First-principles data

C1 K2 Si3 (#155) by WC (remark: doubtful: it includes the strain energy of another functional's geometry) → formation energy per atom 0.45 eV/atom
orthorhombic YCrO$_{3}$, biaxially strained by -1% in the (100) plane by PBE (remark: not the ground state) → magnetic moment 0.60 Bohr magnetons per atom
N1 Tb1 (#225), uniaxially strained by -1.6% along [111] by PBE → cell volume per atom 14.6 Å3/atom; vs lab value: unstrained N1 Tb1 (Fm-3m): volume = 15.01 Å³/atom (diffraction)
GaBNSb (P-6m2) by revPBE → DOS within ~0.2 eV of E$_{F}$ 0.063 states/eV per atom
CdZnSSe (P3m1), -2% biaxial strain in the (0001) plane by PET-OMAD-S (machine-learned potential) → ΔE vs. the undeformed cell 5.872 meV per atom, average in-plane stress (tensile positive) -2.067 GPa
Al3 Bi1 O6 (#6) by mBJ → m$_{h}$* (harmonic average over directions) 1.329 m_e
Cd4SSe2Te (Pm), +2% biaxial strain in the (001) plane, other dimensions held by HSE06@PBE → computed direct band gap 0.954 eV
α-quartz SiO$_{2}$ by PBEsol (remark: doubtful: it includes the strain energy of another functional's geometry) → formation energy per atom -2.86 eV/atom; vs lab value: formation enthalpy = -3.146 eV/atom (alpha quartz, single crystal, 298.15 K)
In1 P1, uniaxially strained by +2% along [111] by Vashishta (force field) → minimum optical phonon frequency ω$_{min}$ at the Γ point (imaginary modes negative) 308.8 1/cm
Ge1 O2 (#20) by r²SCAN → theoretical density 3.563 g/cm³, average distance from each atom to its closest neighbor 1.734 Å, lattice parameter along the a axis 5.031 Å, b 9.031 Å, unit-cell edge length c 8.586 Å, ⟨d⟩ from the Ge site to its 4 NNs 1.741 Å; vs lab value: Ge1 O2 (phase not stated): density = 4.228 g/cm³ (298 K)
As1 B1 In4 Sb4 (#166) by LDA → cell volume per atom 23.6 Å3/atom
Au1 Pd5 Sn2 (#25), at 2.5 GPa by PET-OMat-S (machine-learned potential) → cell volume per atom 16.6 Å3/atom
Hf1 S3 Ta1 Te1 (#156), at 0.5 GPa by PBE+D3(BJ) → DOS within ~0.2 eV of E$_{F}$ 0.504 states/eV per atom
antiperovskite Cr$_{3}$GaN, biaxially strained by -1.2% in the (001) plane by SevenNet-0 (machine-learned potential) (remark: without LO-TO splitting) → ω$_{max}$(Γ) 646 1/cm
K4 O5 Sb2 (#38), -3.6% uniaxial deformation along [001], cell otherwise fixed by PBE → uniaxial stress (+ tensile, − compressive) -1.680 GPa
Cd1 Mn1 Te2 (#8), uniaxially strained by +3% along [100] by PBE+U → largest single-site spin moment (m$_{max}$) 4.524 Bohr magnetons
ordered Ba$_{0.5}$Sr$_{0.5}$ZrO$_{3}$ (#225), biaxially strained by -2.4% in the (001) plane by PBEsol (remark: doubtful) → m$_{h}$* (harmonic average over directions) 1.179 m_e
Ca2 O6 Pb1 Zr1 (#123) by MACE-MPA-0+D3(BJ) (machine-learned potential) → bulk modulus 146 GPa
Li6TeO6 (R-3), +3.6% biaxial strain in the (0001) plane, other dimensions held by GLLB-SC → computed electronic band gap 5.48 eV
C5 Ge1 (#156) by GW (G0W0 from PBE) → computed electronic band gap 1.71 eV
ordered Zr$_{0.5}$Ti$_{0.5}$Si (#65) by PET-MAD-S 1.6 (machine-learned potential) → G$_{VRH}$ 40.62 GPa, modulus of elasticity (Hill average) 108.9 GPa, ν$_{VRH}$ 0.340, longitudinal sound speed in the polycrystalline material 5.803 km/s, v$_{t}$ (polycrystal) 2.857 km/s, θ$_{D}$ from the mean sound velocity 376.8 K
Hf1 O4 Sn1 (#65), biaxially strained by +2% in the (001) plane by r²SCAN → ε$_{∞}$ (isotropic average) 4.271
In3 P2 Sb1 (#156) by LDA (remark: doubtful: the k-mesh, or the interpolation on it, may be too coarse) → G$_{VRH}$ 20.72 GPa, modulus of elasticity (Hill average) 55.71 GPa, single-crystal elastic constant C11 87.32 GPa, single-crystal elastic constant C12 54.52 GPa, ν$_{VRH}$ 0.344, empirically estimated Vickers hardness 3.129 GPa
Cd4 Se1 Sn1 Te4 (#99), in the unit cell of Pb$_{4}$SnSeTe$_{4}$ by rev-vdW-DF2 (remark: doubtful) → DOS within ~0.2 eV of E$_{F}$ 0.475 states/eV per atom